First-principles data

| Compound | Symmetry | System | observed | Functional | Remark | Result |
|---|---|---|---|---|---|---|
| hexagonal ZnSe | - | - | volume 22.39 Å³/atom (diffraction) | PBEsol | - | cell volume per atom 22.3 A^3/atom |
| SiSe2 | Ibam, no. 72 | - | - | rVV10 | doubtful: it relaxed to a cell whose proportions differ from the given one's by over 8% | lowest optical phonon frequency at Γ (imaginary shown as negative) 54.52 cm^-1 |
| Ta2W2Mo | C2/m | - | - | vdW-DF-C09 | - | cell volume per atom 16.4 A^3/atom |
| Si3C | R3m | at 2.5 GPa | - | LDA | - | cell volume per atom 13.8 A^3/atom |
| Zr2NiPb | P21/m, no. 11 | - | - | HSE06 | without LO-TO splitting | highest optical phonon frequency at Γ 198 cm^-1 |
| HfZr2Pt3Sn3 | Amm2, no. 38 | - | - | BEEF-vdW | - | cell volume per atom 20.3 A^3/atom |
| Y2RuMg | P4/mmm | - | - | r2SCAN | - | cell volume per atom 24.2 A^3/atom |
| In2Ga2PSb3 | P3m1 | on the lattice of In2Ga2AsSb3 | - | HSE06 | - | calculated bandgap energy 0.00 eV |
| AlCd | P-6m2 | 3 + 3 superlattice | - | PBEsol | - | mass density 6.100 g cm⁻³; mean NN distance 2.897 Å; a-axis lattice constant 2.899 Å; c lattice constant 15.64 Å; average distance from Cd to its 12 nearest neighbors 3.067 Å; average distance from Al to its 12 nearest neighbors 2.932 Å |
| HgZnSSe | P3m1, no. 156 | under biaxial strain of +3% in the (0001) plane, other dimensions fixed | - | HSE06 | - | calculated min. direct gap 0.758 eV |
| Zr3Ti3Sn2P | P-62m, no. 189 | - | - | PBEsol | - | average DOS within approximately ±0.2 eV of the Fermi level 0.400 states/eV per atom; shear modulus (VRH average) 74.25 GPa; modulus of elasticity (Hill average) 187.6 GPa; elastic stiffness coefficient c11 224.4 GPa; elastic stiffness coefficient c12 80.53 GPa; elastic stiffness coefficient c13 98.52 GPa |
| YIn2GaN4 | Pmm2 | - | - | r2SCAN+rVV10 | doubtful | directionally averaged hole effective mass (harmonic mean) 1.451 m_0 |